Computed values

[r²SCAN+U] Cu₄MnTiO₆ (Cm): atomic volume = 11.8 Å³ per atom
[r²SCAN] SrCa2In2N4 (P21/m): atomic volume = 17.1 Å³ per atom
[r²SCAN] RaOs2O6 (P-31m): atomic volume = 15.8 Å³ per atom
[r²SCAN] YSc₂O₄ (Pm): atomic volume = 11.6 Å³ per atom
[r²SCAN+rVV10] La₂FeRhTe₆ (P2₁/c): atomic volume = 27.1 Å³ per atom
[HSEsol] LiCuTe (F4̄3m): atomic volume = 18.5 Å³ per atom
[r²SCAN] Fe₈Ni (P6₃/mmc): atomic volume = 11.9 Å³ per atom
[r²SCAN+rVV10] In₂RuMoSe₆ (P1̄): atomic volume = 24.4 Å³ per atom
[r²SCAN+rVV10] Au₅Ge₂As₃ (P2₁): atomic volume = 20.6 Å³ per atom
[r²SCAN+rVV10] GeV₂S₅ (P2₁/m): atomic volume = 19.3 Å³ per atom
[r²SCAN+rVV10] BiAl₂Se₅ (C2/c): atomic volume = 28.5 Å³ per atom
[r²SCAN] KLi2Ca4Fe8As8P4 (C2/m): atomic volume = 18.7 Å³ per atom
[r²SCAN] Hf₄Mn₃Zn₆ (R3̄m): atomic volume = 16.1 Å³ per atom
[r²SCAN+rVV10] Ga₂Ge₃Bi₅ (P2₁/m): atomic volume = 29.7 Å³ per atom
[r²SCAN+U] pyrite-type ZnO₂: atomic volume = 9.6 Å³ per atom
[r²SCANh] Cs2BiCu3S4 (C2/m): atomic volume = 26.2 Å³ per atom
[r²SCAN] Sr₃RuSb₃ (P1): atomic volume = 31.8 Å³ per atom
[r²SCAN] Sr₃AlWN₅ (C2/c): atomic volume = 16.4 Å³ per atom
[r²SCAN+rVV10] Bi₂GaSnTe₆ (P3m1): atomic volume = 33.5 Å³ per atom
[r²SCAN] FePd₆Sn (Fm3̄m): atomic volume = 15.2 Å³ per atom
[r²SCAN+U] FeF₄ (I4₁/amd): atomic volume = 13.9 Å³ per atom
[r²SCAN+rVV10] Bi₂Sb (P3̄m1): atomic volume = 34.0 Å³ per atom
[r²SCAN+rVV10] Y3CuAs2O2 (R3m): atomic volume = 18.3 Å³ per atom
[r²SCAN+rVV10] MoMn₃As₃ (Cmcm): atomic volume = 16.0 Å³ per atom
[r²SCAN] MnIrGa (P6₃/mmc): atomic volume = 14.4 Å³ per atom
[r²SCAN+rVV10] MoAu3P2 (P-6m2): atomic volume = 17.1 Å³ per atom
[r²SCAN+U] Co3F10 (P1): atomic volume = 12.0 Å³ per atom
[r²SCAN] GaSi₅ (P6̄m2): atomic volume = 20.4 Å³ per atom
[r²SCAN+rVV10] AgTaSb₂Te₆ (P1̄): atomic volume = 29.2 Å³ per atom
[r²SCAN] Ni₂SnO₄ (Fd3̄m): atomic volume = 11.1 Å³ per atom
[r²SCAN+rVV10] ZrAsTe (Immm): atomic volume = 22.8 Å³ per atom
[r²SCAN+rVV10] CrI2 (I41/amd): atomic volume = 33.2 Å³ per atom; vs measured: CrI2 (Cmc21): volume 33.43 Å³/atom (diffraction)